TaNbSSe3 in P3m1, +3% biaxial strain in the (0001) plane, other dimensions held by r2SCAN (remark: doubtful) → electronic DOS in a window of about ±0.4 eV centered on the Fermi energy 0.683 states/eV per atom
aluminium arsenide, biaxially strained by -1% in the (001) plane by GLLB-SC → hole effective mass (harmonic mean over directions) 0.281 m0
Cu2ScGaO4 in P-3m1 by rSCAN → V/N 12 Å^3/atom
ordered Si0.5Sn0.5 in P63mc, hexagonal by GFN1-xTB (tight binding) (remark: without LO-TO splitting) → highest Γ-point phonon frequency 361 1/cm
CuAlSn2O6 in Pmm2 by MACE-MPA-0 (machine-learned potential) → E_form -1.5 eV atom⁻¹
C54 TiGe2 in Fddd by PBEsol → electronic DOS in a window of about ±0.2 eV centered on the Fermi energy 0.356 states/eV per atom
calcium digermanide in P6/mmm, hexagonal by MACE-MPA-0 (machine-learned potential) → E_form -0.4 eV atom⁻¹
ordered Hf0.5Zr0.5 in P-6m2, hexagonal, biaxially strained by +3% in the (0001) plane by PBEsol → lowest zone-center optical phonon frequency (negative if imaginary) 86.64 1/cm
ditantalum silicide in I4/mcm, tetragonal, biaxially strained by +1% in the (100) plane by LDA → unit-cell parameter c 5.059 angstrom, density 13.79 g/cm3, mean distance to the closest neighbouring atom 2.581 angstrom, shortest Si nearest-neighbour distance 2.529 angstrom, maximum distance from Si to its first-shell neighbors 2.610 angstrom, lattice strain Δd/d_0 of the (100) planes -0.971 %; vs lab value: unstrained Ta2Si (CuAl2 type, I4/mcm): a = 6.157, c = 5.04 Å; unstrained Ta2Si (tetragonal, I4/mcm): density = 13.54 g/cm³ (X-ray density)
wolfram by revPBE → V/N 16 Å^3/atom; vs lab value: volume = 15.85 Å³/atom (diffraction)
RhCo in R-3m, rhombohedral, +3.6% biaxial strain in (11-20), no Poisson relaxation by PBE → electronic DOS in a window of about ±0.2 eV centered on the Fermi energy 1.463 states/eV per atom, avg. Fermi velocity v_F 3.313 10⁵ m/s, electron spin polarization in an energy window around E_F -46.71 %, largest on-site spin moment 2.018 Bohr magnetons, strain energy E_s 45.60 meV per atom, mean biaxial stress (tension positive) 14.62 GPa
ScGaN2 in C2/m by PBE → effective mass of electrons 0.42 m0
Mn5FeGe2 in Amm2, +1.5% shear strain between [100] and [010] by LDA → computed VBM–CBM gap 0.0 eV
ordered Al0.25Ga0.75P in P-43m, cubic, biaxially strained by +1.2% in the (001) plane by PBE → V/N 21 Å^3/atom
LuAl3C3 in P63/mmc, hexagonal by HSE06 → computed min. direct gap 2.030 eV
alpha-Zr in P63/mmc by LDA → electronic DOS in a window of about ±0.2 eV centered on the Fermi energy 1.038 states/eV per atom, avg. Fermi velocity v_F 3.471 10⁵ m/s